DFT results

## GeSi2N4 [R3m], +2.4% uniaxial strain along [1-100], other dimensions held
GGA-PBE results
electron effective mass m*: 0.38 m_e

## Ruddlesden-Popper Sr2TiO4, under biaxial strain of +2% in the (110) plane
GGA-PBE results
remark: doubtful
harmonic mean of the directional hole effective masses: 1.559 m_e

## Pt7NiGeSi7 [Pm], +2.4% uniaxial strain along [010]
r2SCAN+rVV10 results
density of states within about 0.4 eV of the Fermi energy: 0.247 states/eV per atom
energy difference ΔE with respect to the unstrained lattice: 3.977 meV per atom
σ_uniaxial (tensile > 0): 3.638 GPa

## rhombohedral ordered In0.5GaAl0.5Se3 [R3], under biaxial strain of -0.8% in the (0001) plane
GGA-PBEsol results
V/N: 21.8 A^3/atom

## cubic ordered Ge0.125Si0.875 [P-43m], under biaxial strain of -3.6% in the (001) plane
LDA results
lowest zone-centre optic mode frequency (negative when imaginary): 64.50 1/cm

## rhombohedral PbMg3S4 [R3m]
GGA-PBEsol results
mass per unit volume: 3.389 g cm⁻³
mean nearest-neighbour distance: 2.491 angstrom
length of lattice vector a: 4.045 angstrom
c lattice constant: 42.35 angstrom
mean Mg-site bond distance (CN = 4): 2.458 angstrom

## monoclinic Li4RuMnO6 [C2]
r²SCAN results
maximum atom-resolved spin moment: 3.470 Bohr magnetons

## tetragonal ZrO2 [P42/nmc], under biaxial strain of -3.6% in the (001) plane
GGA-PBE results
remark: without LO-TO splitting
ω_max(Γ): 693 1/cm
measured: unstrained ZrO2 (tetragonal, P42/nmc): highest zone-centre phonon = 648 cm⁻¹ (powder, Raman spectroscopy)